Calculated properties

tetragonal ordered In0.5Al0.5Sb [I-42d], start: r²SCAN / G0W0@r2SCAN / min. Eg^dir (G0W0, r2SCAN start): 1.40 eV / offset of the smallest direct gap above the band gap in G0W0 starting from r2SCAN: 0.00 eV
orthorhombic germanium monosulfide [Cmcm], start: r²SCAN / G0W0@r2SCAN / min. Eg^dir (G0W0, r2SCAN start): 1.29 eV / offset of the smallest direct gap above the band gap in G0W0 starting from r2SCAN: 0.21 eV; vs experimental value: GeS (Pnma): smallest direct gap = 1.59 eV (single crystal, 295 K, photoreflectance)
monoclinic Br1 Nd1 S1 [P2_1/c] / G0W0@r2SCAN (remark: 4f levels left out) / min. Eg^dir (G0W0, r2SCAN start): 4.37 eV / offset of the smallest direct gap above the band gap in G0W0 starting from r2SCAN: 0.05 eV
rhombohedral aluminum nitride [R-3c] / G0W0@r2SCAN / min. Eg^dir (G0W0, r2SCAN start): 3.90 eV / offset of the smallest direct gap above the band gap in G0W0 starting from r2SCAN: 0.08 eV; vs experimental value: AlN (F-43m): smallest direct gap = 5.93 eV (film, spectroscopic ellipsometry)
ZnAl4ON4 [R3m] / G0W0@r2SCAN / min. Eg^dir (G0W0, r2SCAN start): 4.96 eV / offset of the smallest direct gap above the band gap in G0W0 starting from r2SCAN: 0.00 eV
Na2PtH4 [I4/mmm] / G0W0@r2SCAN / min. Eg^dir (G0W0, r2SCAN start): 4.48 eV / offset of the smallest direct gap above the band gap in G0W0 starting from r2SCAN: 0.02 eV
monoclinic As4 Bi4 O11 S1 [Pc], start: r²SCAN / G0W0@r2SCAN / min. Eg^dir (G0W0, r2SCAN start): 3.81 eV / offset of the smallest direct gap above the band gap in G0W0 starting from r2SCAN: 0.09 eV
InGa3O6 [R3], start: r²SCAN / G0W0@r2SCAN / min. Eg^dir (G0W0, r2SCAN start): 4.54 eV / offset of the smallest direct gap above the band gap in G0W0 starting from r2SCAN: 0.17 eV; vs experimental value: In0.5Ga1.5O3 (alloy, monoclinic beta-Ga2O3 type (dominant), C2/m): band gap = 4.55 eV (film)
hexagonal molybdenum disulphide [P6_3/mmc], start: r²SCAN / G0W0@r2SCAN / min. Eg^dir (G0W0, r2SCAN start): 2.21 eV / offset of the smallest direct gap above the band gap in G0W0 starting from r2SCAN: 1.05 eV
monoclinic H4 Si3 [P2_1/m] / G0W0@r2SCAN / min. Eg^dir (G0W0, r2SCAN start): 3.97 eV / offset of the smallest direct gap above the band gap in G0W0 starting from r2SCAN: 0.00 eV
hexagonal zirconium diiodide [P6_3/mmc], start: r²SCAN / G0W0@r2SCAN / min. Eg^dir (G0W0, r2SCAN start): 1.47 eV / offset of the smallest direct gap above the band gap in G0W0 starting from r2SCAN: 0.71 eV; vs experimental value: ZrI2 (α (β-MoTe2 type), P21/m): band gap = 0.1 eV (approximate, electrical)
rhombohedral boron suboxide [R-3m], start: r²SCAN / G0W0@r2SCAN / min. Eg^dir (G0W0, r2SCAN start): 3.20 eV / offset of the smallest direct gap above the band gap in G0W0 starting from r2SCAN: 0.00 eV
orthorhombic beryllium diphosphide [Pna2_1], start: r²SCAN / G0W0@r2SCAN / min. Eg^dir (G0W0, r2SCAN start): 2.73 eV / offset of the smallest direct gap above the band gap in G0W0 starting from r2SCAN: 0.48 eV
tetragonal zinc cyanamide [I-4m2], start: r²SCAN / G0W0@r2SCAN / min. Eg^dir (G0W0, r2SCAN start): 5.72 eV / offset of the smallest direct gap above the band gap in G0W0 starting from r2SCAN: 0.62 eV
tetragonal magnesium silver antimonide [I-4c2], start: r²SCAN / G0W0@r2SCAN / min. Eg^dir (G0W0, r2SCAN start): 0.75 eV / offset of the smallest direct gap above the band gap in G0W0 starting from r2SCAN: 0.43 eV
orthorhombic magnesium silicon arsenide [Pna2_1], start: r²SCAN / G0W0@r2SCAN / min. Eg^dir (G0W0, r2SCAN start): 2.62 eV / offset of the smallest direct gap above the band gap in G0W0 starting from r2SCAN: 0.21 eV; vs experimental value: MgSiAs2 (I-42d): band gap = 1.83 eV